DFT (LDA) run on rock-salt ThN (Fm-3m, #225) finished: average volume per atom = 17 A^3/atom [measured: volume 17.01 Å³/atom (diffraction)]